compound  symmetry  case  expt.  method  remark  result
Mg3CdSn2O8  Imm2  neutral O vacancy (V(O)) (next to 3 Mg and 1 Sn), calculated in a cell of 28 atoms  -  r²SCAN  -  average nearest-neighbor outward relaxation at the defect site 0.095 Å; maximum host-atom displacement 0.318 Å
CdGaAsSe  R3m  -  -  GGA-PBEsol  -  C44 23.23 GPa; Poisson's ratio (Voigt–Reuss–Hill average) 0.304; polycrystalline longitudinal sound velocity 4.143 km s⁻¹; transverse sound velocity vt of the polycrystalline aggregate 2.200 km s⁻¹; elastic-constant Debye temperature TD 249.6 K
MgLaNi4  F-43m  Cd substituting for Mg, 1 in 4  -  SCAN  doubtful: it includes the strain energy of another functional's geometry  energy of substitution 0.32 eV
BeHg4Te5  Cm  (010) surface, 8.9 Å film  -  r2SCAN+D4  -  electron affinity (EA) 4.05 eV
NiRu7Si12  C222  -  -  r²SCAN  -  volumetric mass density 6.728 g/cc; avg. NN distance rNN 2.313 Å; cell length a 7.848 Å; b-axis lattice constant 7.889 Å; lattice parameter c 8.795 Å; mean Ru–neighbor distance (6 nearest neighbors) 2.448 Å
Ca2PF  Pmmn  (0 1 0) slab, slab thickness = 8.5 Å  -  LDA  -  IP 1.84 eV
digallium pentatelluride  I4/m  (1 0 1) slab, slab thickness = 10.3 Å  Ga2Te5 (I4/m): smallest direct gap = 1.36 eV (film, optical absorption corrected for scattering)  N12-SX  -  calculated band gap 1.52 eV
Chevrel-phase Mo3S4  -  substitutional F on the S site (F(S)) (4-fold site), substitution level 1/16  -  r2SCAN+SOC  -  energy of substitution -1.21 eV
Rb3BAs2  C2/c  (1 1 0) slab, slab thickness = 19.5 Å  -  r²SCAN  -  calculated band gap 1.60 eV
NbRu4CuAl4  Amm2  neutral antisite Ru on the Al sublattice (Ru(Al)) (next to 6 Al, 2 Cu and 6 Ru), calculated in a cell of 40 atoms  -  r²SCAN  -  average nearest-neighbor outward relaxation at the defect site -0.008 Å; maximum host-atom displacement 0.115 Å
Ga2Al3P3Sb2  Imm2  (1 0 0) slab, slab thickness = 8.1 Å  -  HSEsol  -  electron affinity (EA) 4.01 eV
Mn4AlGe  Pmc2_1  substitutional Zn on the Al site (Zn(Al)), substitution level 1/4  -  HSE  -  N(E) within ~0.4 eV of EF 0.355 states/eV per atom; spin polarization near the Fermi level -28.00 %; total magnetic moment per cell 64.58 Bohr magnetons; highest spin magnetic moment among all atomic sites 4.230 Bohr magnetons
MnGaGe  I4/mmm  (0 0 1) slab, slab thickness = 11.5 Å  -  HSE  doubtful  spin polarization near the Fermi level -19.56 %
Pb4O2SBr2  C2/m  nanosheet, 1L  -  r2SCAN+rVV10  -  avg. NN distance rNN 2.505 Å; height difference Δz between the highest and lowest atoms 6.043 Å; cell length a 4.040 Å; b-axis lattice constant 15.52 Å
Ni3AuInBi  P3m1  substitutional Hg on the In site (Hg(In)), substitution level 1/6  -  r²SCAN  -  N(E) within ~0.4 eV of EF 0.566 states/eV per atom
Sc5Te3  P6_3/mcm  substitutional Zr on the Sc site (Zr(Sc)) (8-fold site), doped with 10% zirconium  -  GGA-PBEsol  -  N(E) within ~0.4 eV of EF 0.821 states/eV per atom